First-principles data

When NbGa3 [I4/mmm] is calculated with revPBE, the density of states N(E) averaged over approximately E$_{F}$ ± 0.2 eV is 0.156 states/eV per atom and the average Fermi velocity is 3.541 10⁵ m/s.
When bcc lithium is calculated with PBEsol, the density of states N(E) averaged over approximately E$_{F}$ ± 0.2 eV is 0.480 states/eV per atom, the average Fermi velocity is 8.370 10⁵ m/s, the unscreened plasma energy averaged over polarisation directions is 6.721 eV and the orientationally averaged ρλ figure of merit is 9.411 10⁻¹⁶ Ω m². As measured, Li (Im-3m) has a plasma energy of 6.4 eV (Drude fit to optical data).
When α-Sn [Fd-3m] (+1.5% biaxial strain in the (110) plane) is calculated with PBEsol, the density of states N(E) averaged over approximately E$_{F}$ ± 0.2 eV is 0.083 states/eV per atom, the Voigt–Reuss–Hill shear modulus is 21.41 GPa, the E$_{Hill}$ is 54.12 GPa, the strain energy per atom is 3.259 meV/atom, the ⟨σ$_{∥}$⟩ (tension positive) is 1.132 GPa and the ν$_{VRH}$ is 0.264. Experiment gives unstrained Sn (I41/amd) a Young's modulus of 55 GPa (polycrystal, rolled) and a Poisson's ratio of 0.36. Experiment gives unstrained Sn (body-centred tetragonal, I41/amd) a shear modulus of 19 GPa.
When CdAu$_{3}$ [#221] is calculated with LDA, the density of states N(E) averaged over approximately E$_{F}$ ± 0.2 eV is 0.301 states/eV per atom, the average Fermi velocity is 11.77 10⁵ m/s, the Voigt–Reuss–Hill shear modulus is 24.93 GPa, the E$_{Hill}$ is 71.21 GPa, the C11 is 184.6 GPa and the C12 is 155.6 GPa.